We ran HSE on TiLi2N2 (space group P-3m1) (+1.2% axial strain in the [1-100] direction) and found that its calculated minimum direct band gap is 2.511 eV.
We ran SCAN on CaO (space group Pm-3m) and found that its energy relative to the rock-salt phase is 477.0 meV per atom.
When TaW5 (space group Cmmm) is calculated with optB88-vdW, the calculated bandgap energy is 0.0 eV.
We ran evGW@r²SCAN on CaNa2SiSTe3 (space group Cm) (on the lattice of CaAg2SiSTe3) and found that its calculated bandgap energy is 3.6 eV.
When SnNi2Ta (space group Fm-3m) is calculated with PET-OMat-S (machine-learned potential), the heat of formation is -0.2 eV atom⁻¹.
We ran r²SCAN on AlPt2Pd2 (space group C2/m) (cell parameters taken from Ni2Pt2Al) (remark: without LO-TO splitting) and found that its top zone-centre optical mode is 329 1/cm.
We ran WC on Pt7Ag (space group Fm-3m) (on the lattice of Pt7Ni) (remark: doubtful) and found that its DOS within ~0.2 eV of E_F is 1.274 states/eV per atom.
In the lab, VBiO4 (I41/amd) shows a volume of 14.63 Å³/atom (diffraction). We ran SCAN+rVV10 on dreyerite (VBiO4) and found that its average volume per atom is 14 Å³/atom.
We ran rVV10 on BiYSe2F2 (space group Pm) and found that its calculated bandgap energy is 1.6 eV.
As measured, WSe2 (P63/mmc) at ambient pressure has a volume of 20.26 Å³/atom (diffraction). When 2H-WSe2 (space group P63/mmc) (at 1 GPa) is calculated with GFN1-xTB (tight binding), the average volume per atom is 18 Å³/atom.
We ran r²SCAN on BAl2N3 (space group Cc) and found that its calculated bandgap energy is 3.5 eV.
We ran r²SCAN on Al3Sc2YN6 (space group P-3m1) and found that its cell parameter a is 3.077 Å, its cell parameter along the c axis is 15.13 Å, its density ρ is 4.604 g/cm³ and its mean NN distance is 2.160 Å.
When LaPdNiZn (space group R3m) is calculated with GGA-PBEsol, the lowest optical phonon frequency at Γ (imaginary shown as negative) is 81.40 1/cm.
When ilmenite-type ZnSiO3 (space group R-3) is calculated with HISS, the calculated bandgap energy is 7.2 eV.
We ran PET-OMat-S (machine-learned potential) on ScAgSe2 (space group P-421m) and found that its Hill-averaged shear modulus G_H is 27.64 GPa, its E_VRH is 71.38 GPa, its elastic stiffness constant C11 is 87.29 GPa, its elastic stiffness constant C12 is 37.95 GPa, its elastic stiffness constant C13 is 45.98 GPa and its elastic stiffness constant C33 is 77.80 GPa.
We ran GGA-PBEsol on Rb2SeCl6 (space group Fm-3m) and found that its lowest optical phonon frequency at Γ (imaginary shown as negative) is 36.41 1/cm, its average ε_∞ is 3.591, its long-wavelength refractive index n_∞ averaged over polarisation directions is 1.895 and its birefringence Δn (n_e − n_o) is 0.000.
When Ga4TeSe5 (space group P1) is calculated with DD-RSH-CAM, the calculated bandgap energy is 1.8 eV.
We ran GGA-PBEsol on Ru2ZrSb (space group P4/mmm) and found that its room-temperature resistivity is 50 uOhm cm.
We ran r²SCAN on Co2MoMn (space group P4/mmm) (remark: doubtful) and found that its DOS within ~0.4 eV of E_F is 0.708 states/eV per atom, its near-E_F spin polarization is 1.43 %, its maximum zone-centre vibrational frequency of the computational cell is 291.9 1/cm and its largest on-site spin moment is 3.265 μ_B.
We ran r²SCAN on ScSi2 (space group Cmcm) and found that its lowest optical phonon frequency at Γ (imaginary shown as negative) is 159.3 1/cm.
We ran PET-OMat-S (machine-learned potential) on RhIrCr2 (space group P4/mmm) and found that its maximum zone-centre vibrational frequency of the computational cell is 245.9 1/cm.
When Sn2NbTiAs2 (space group P4mm) is calculated with r²SCAN, the lowest optical phonon frequency at Γ (imaginary shown as negative) is 45.48 1/cm.
As measured, SrCO3 (Pnma) has a shear modulus of 31 GPa (Brillouin scattering), a longitudinal speed of sound of 5.3 km/s (isotropic average from Brillouin elastic constants) and a transverse speed of sound of 2.8 km/s (isotropic average from Brillouin elastic constants). When SrCO3 (space group Imm2) is calculated with GGA-PBEsol, the Hill-averaged shear modulus G_H is 16.67 GPa, the E_VRH is 45.93 GPa, the isotropic Poisson ratio (VRH) is 0.378, the isotropic aggregate V_P is 4.842 km/s and the transverse sound velocity v_t of the polycrystalline aggregate is 2.145 km/s.
When Ir2Si3 (space group P-3m1) (on the lattice of Co2Si3) is calculated with r²SCAN, the room-temperature resistivity is 17 uOhm cm.
We ran r²SCAN+D4 on GaAl4N5 (space group Immm) ((001) plane strained biaxially by -3.6%) and found that its average volume per atom is 8 Å³/atom.
When W3Ta2C5 (space group Amm2) is calculated with GGA-PBEsol, the bulk modulus B_0 is 365 GPa.
When Ti2N2O (space group I4/mmm) (on the lattice of Zr2N2O) is calculated with GGA-PBEsol (remark: without LO-TO splitting), the top zone-centre optical mode is 471 1/cm.
When α-V2Zn2O7 is calculated with r²SCAN0, the calculated bandgap energy is 5.1 eV.
When WRu3Si4 (space group R3) is calculated with SevenNet-l3i5 (machine-learned potential) (remark: without LO-TO splitting), the top zone-centre optical mode is 414 1/cm.
We ran r²SCAN0 on SrSbBiO6 (space group P312) (+1.5% axial strain in the [11-20] direction) and found that its calculated bandgap energy is 4.2 eV.
When Zn2CdMgS4 (space group I-42m) (+0.75% axial strain in the [110] direction) is calculated with rMS-RPBEl, the calculated minimum direct band gap is 2.424 eV.
When SnHgSe2 (space group P4/mmm) is calculated with rVV10, the elastic stiffness constant C13 is 30.53 GPa, the elastic stiffness constant C33 is 98.21 GPa, the elastic stiffness constant C44 is 14.74 GPa, the isotropic Poisson ratio (VRH) is 0.326, the isotropic aggregate V_P is 3.276 km/s and the transverse sound velocity v_t of the polycrystalline aggregate is 1.665 km/s.